Calculated properties

Compound & Space group & measured & Theory & Result \\
\hline
SiC & #38 & SiC (phase not stated): formation enthalpy -15 kcal/mol (298 K) & r2SCAN+rVV10 & heat of formation 0.2 eV atom⁻¹ \\
Cs2AgGaF6 & #164 & - & HSE06 & theoretical band gap 4.9 eV \\
BaGaSnH & #156 & - & r2SCAN+rVV10 & net spin moment 0.0 μB/atom \\
LuZrO3I & #12 & - & r2SCAN & high-frequency dielectric constant ε_∞ 4.53; frequency of the lowest-lying optic mode at the zone centre 60 cm-1; frequency of the highest optical mode at the Γ point (LO–TO splitting included) 703 cm-1; smallest eigenvalue of the total (electronic + ionic) static dielectric tensor 12.76 \\
LuSc3Sn3 & R3c & - & r2SCAN, from the Fermi surface & average Drude plasma frequency 0.72 eV \\
Li2SiP2 & P-4m2 & - & r2SCAN & heat of formation -0.5 eV atom⁻¹ \\
NiAs-type MnSe & - & MnSe (P63mc): volume 24.70 Å³/atom (diffraction) & HSE06+D3 & average volume per atom 19 Å^3/atom \\
Li2MgGeSe4 & #82 & - & HSE06 & theoretical band gap 3.0 eV \\